Crystal; Space group; Method; Average volume per atom [Å³/atom]; experimental value
Au₂K₂SeS; Pmc2₁, No. 26; r2SCAN+SOC; 32.0; -
MnO; F-43m; DFT-r2SCAN; 13.6; MnO (Fm-3m): volume 10.99 Å³/atom (diffraction)
Bi₂Sb₄O₈Te; P1̄, No. 2; BEEF-vdW; 22.8; -
MgCa₂PAs; Cmc2₁, No. 36; WC; 24.2; -